We ran PBEsol on Zn₆SSe₂Te₃ (#39) and found that its computed band gap is 0.92 eV.
We ran r2SCAN on CdGa₄Bi₄Se (#160) (under an applied pressure of 6 GPa) and found that its lattice constant a is 4.312 Å, its lattice constant c is 52.68 Å, its density is 7.671 g/cm³, its mean distance to the nearest neighbour is 2.594 Å, its shortest distance from Se to its first shell of neighbours is 2.396 Å and its longest distance from Se to its first shell of neighbours is 2.641 Å.
We ran DD-RSH-CAM on C20H10N2 (P-1) (at 3 GPa) and found that its computed smallest direct gap is 1.727 eV.
We ran MACE-MPA-0 (machine-learned potential) on SnSiCo₆Ge₄ (#191) and found that its formation energy is -0.23 eV per atom.
We ran HSE06 on PbZn4Te5 (R-3m) (at 4 GPa) and found that its density of states within about 0.2 eV of the Fermi level is 0.149 states/eV per atom.
We ran r2SCAN on KCuH₃ (#139) and found that its elastic Debye temperature is 271.7 K.
We ran HSE06+D3 on C₆H₆IP (#11) (under an applied pressure of 1 GPa) and found that its longest distance from P to its first shell of neighbours is 1.722 Å and its change in volume is -11.56 %.
When VOBr₃ (#39) is calculated with MS1 (remark: doubtful: it includes the strain energy of another functional's geometry), the formation energy is -1.21 eV per atom.
We ran SCAN0 on GaAsO₄ (#20) and found that its volume is 15.0 Å³ per atom. When GaAsO4 (P3121) is measured, the volume is 13.63 Å³/atom (293 K, diffraction).
We ran PET-OMat-S (machine-learned potential) on Ti₆Si₂BC (#12) and found that its shear modulus (Hill average) is 105.9 GPa, its Young's modulus (Hill average) is 258.6 GPa, its Poisson's ratio (Hill average) is 0.221, its longitudinal speed of sound in a polycrystal is 8.225 km/s, its transverse speed of sound in a polycrystal is 4.921 km/s and its elastic Debye temperature is 674.1 K.
We ran MACE-MPA-0 (machine-learned potential) on C₁₀H₆P₄O₄ (#69) (remark: doubtful: it includes the strain energy of another functional's geometry) and found that its formation energy is -0.27 eV per atom.
We ran HSEsol on Bi₂S₂Te (#139) and found that its volume is 26.4 Å³ per atom.